DFT results

compound & space group & system & method & remark & result & experimental value \\
\hline
ordered Cd₀.₅Zn₀.₅Te & P3m1 & (11-20) surface plane, 4.4 Å thick film & r2SCAN meta-GGA & - & valence band maximum below the vacuum level 5.85 eV & - \\
ordered Hf₀.₂₅Zr₀.₅Ti₀.₂₅N & P4/mmm & W at the Zr position (W_Zr), doped with 12.5% tungsten & TPSS & - & electronic DOS in a window of about ±0.4 eV centered on the Fermi energy 0.374 states/eV per atom & - \\
theta-TaN & P-6m2 & (11-20) surface, 8.9 Å film & AM05 & - & electron work function 4.39 eV & TaN (phase not stated): work function 4.3 eV (film, approximate, gate metal) \\
ZrSnO₄ & P2₁/c & - & rigid-ion Morse (force field) & - & average volume per atom 11.4 Å³ per atom & - \\
CdZn₅O₆ & P3m1 & Fe at the Zn position (Fe_Zn) (site 2 of 5), on 1 of 20 sublattice sites & DFT (PBEsol) & doubtful: the moment doesn't fit the electron count, so bands are partly filled on this k-mesh & total spin moment m_s of the cell 4.801 μB; maximum site-projected spin moment 3.448 μB & - \\
Li₃SbTe₄ & P-43m & P at the Te position (P_Te), on 1 of 16 sublattice sites & HSE06 hybrid DFT & - & computed ε(lowest unoccupied) − ε(highest occupied) 1.001 eV; total spin moment m_s of the cell 1 μB; maximum site-projected spin moment 0.320 μB & - \\
Na₂FeCoF₆ & C2/m & neutral missing Na atom (V_Na), 30-atom cell, μ_i = μ_i(pure element) & DFT-LDA & - & formation energy 2.48 eV & - \\
GeSi₂N₄ & Pm & neutral missing N atom (V_N) (site 6 of 8), 28-atom cell, μ_i = μ_i(pure element) & DFT (PBE) & doubtful: it includes the strain energy of another functional's geometry & formation energy 4.09 eV & - \\
2H-MoS₂ & - & neutral missing S atom (V_S), biaxially strained by +2% in the (0001) plane, cell of 24 atoms & PBE+D3(BJ) & - & average outward relaxation of the first-neighbor shell around the defect -0.021 Å; maximum displacement of a host atom from its unrelaxed position 0.045 Å & - \\
ordered SrZr₀.₅Ti₀.₅O₃ & I4/m & (100) surface plane, 8.4 Å thick film & PBE+U & - & computed bandgap energy 3.21 eV & - \\
SrAg₂Si₂ & I4/mmm & (100) surface plane, 4.4 Å thick film & vdW-DF-C09 & doubtful & electronic DOS in a window of about ±0.2 eV centered on the Fermi energy 0.713 states/eV per atom & - \\
MoSiC₂ & P6₃mc & neutral missing Mo atom (V_Mo), 32-site supercell & DFT (PBEsol) & - & electronic DOS in a window of about ±0.4 eV centered on the Fermi energy 0.372 states/eV per atom & - \\
Sn2GeSTe2 & P3m1 & - & revPBE & - & computed width of the largest electronic gap close to E_F 0.441 eV; computed ε(lowest unoccupied) − ε(highest occupied) 0.441 eV & - \\
ordered Cd₀.₅Zn₀.₂₅Hg₀.₂₅S₀.₂₅Se₀.₇₅ & Pm & - & r2SCAN meta-GGA & doubtful: it includes the strain energy of another functional's geometry & E_form -0.66 eV per atom & - \\
ordered Ge₀.₅Si₀.₅O₂ & Cmmm & (100) surface plane, 9.2 Å thick film & TPSS & - & E_vac − E_CBM 4.94 eV & - \\
brannerite CdV₂O₆ & - & (010) surface plane, 3.5 Å thick film & vdW-DF-C09 & - & valence band maximum below the vacuum level 7.64 eV & - \\
SiCO₄ & Cc & - & DFT (PBE) & - & unit cell dimension a 4.500 Å; length of lattice vector b 7.811 Å; unit cell dimension c 7.488 Å; D_calc 2.627 g/cm^3; avg. NN distance r_NN 1.425 Å; lattice angle β of the conventional cell 90.91 deg & - \\
Ca₆Ge₂SO & Fm-3m & - & SevenNet-0 (machine-learned potential) & - & bulk modulus K 45 GPa & - \\
Sn2GeSi & R3m & neutral Si-on-Sn antisite (next to 1 Si and 3 Sn), 28-atom cell, from the pure elements & DFT (PBEsol) & doubtful: it includes the strain energy of another functional's geometry & formation energy -0.01 eV & - \\
ordered In₀.₅Ga₀.₅N & P-4m2 & (001) biaxial strain ε_∥ = -0.5%, ordered-cell indexing & HSE06 hybrid DFT & - & computed width of the largest electronic gap close to E_F 1.406 eV; computed ε(lowest unoccupied) − ε(highest occupied) 1.406 eV & In0.5Ga0.5N (alloy, wurtzite, P63mc): band gap 1.75 eV (film, 295 K, optical absorption) \\
rutile TiO₂ & P4₂/mnm & (110) surface plane, 9.6 Å thick film & r2SCAN+rVV10 & - & E_vac − E_CBM 5.96 eV & TiO2 (rutile, P42/mnm): electron affinity 3.9 eV (approximate) \\
Ag₃Cr₃SeS₂Te₃ & Cm & - & DFT (PBEsol) & doubtful: it includes the strain energy of another functional's geometry & mixing enthalpy with respect to R3m AgCrSeTe and R3m AgCrSTe -2.712 meV per atom & - \\
Ta₃Cu & Pm-3m & (111) surface plane, 9.3 Å thick film & DFT (PBE) & - & electronic DOS in a window of about ±0.2 eV centered on the Fermi energy 1.224 states/eV per atom & - \\
ordered Sn₀.₅Ge₀.₅S₀.₅Se₀.₅ & P2₁/m & two-dimensional crystal, 2 ML & HSE06@PBE & - & valence band maximum below the vacuum level 4.94 eV & - \\
rock salt InN & Fm-3m & - & MACE-MPA-0 (machine-learned potential) & - & average volume per atom 12.9 Å³ per atom & InN (P63mc): volume 15.39 Å³/atom (diffraction) \\
Cs₄Au₇Sn₂ & R-3m & - & DFT (PBEsol) & - & electronic DOS in a window of about ±0.4 eV centered on the Fermi energy 0.252 states/eV per atom & - \\
YAlN2 & P3m1 & (11-20) surface, 6.9 Å film & PET-MAD-S 1.6+D3(BJ) (machine-learned potential) & - & γ_surf 1.12 J/m2 & - \\
Y₂BNBr₂ & - & C at the N position (C_N) in a sheet, on 1 of 4 sublattice sites & DFT (PBE) & - & electronic DOS in a window of about ±0.4 eV centered on the Fermi energy 0.269 states/eV per atom & - \\
Na₆ZnGe₂ & C2/m & (010) surface plane, 7.8 Å thick film & PBEsol+D3(BJ) & doubtful: it includes the strain energy of another functional's geometry & γ_surf 0.67 J/m2 & - \\
B1 ScN & - & (001) surface plane, 18.0 Å thick film & LAK & doubtful: it includes the strain energy of another functional's geometry & γ_surf 1.29 J/m2 & - \\
Fe₂As & P4/nmm & - & WC & - & electronic DOS in a window of about ±0.2 eV centered on the Fermi energy 0.977 states/eV per atom; spin polarization ratio near the Fermi energy -70.87 %; maximum site-projected spin moment 2.113 μB & ordered moment 2.05 μB (Cu2Sb type, for Fe, site M(II)) \\
Sn₃ZnO₄ & Pmm2 & two-dimensional crystal, 2 ML & DFT-LDA & doubtful & E_vac − E_CBM 3.11 eV & - \\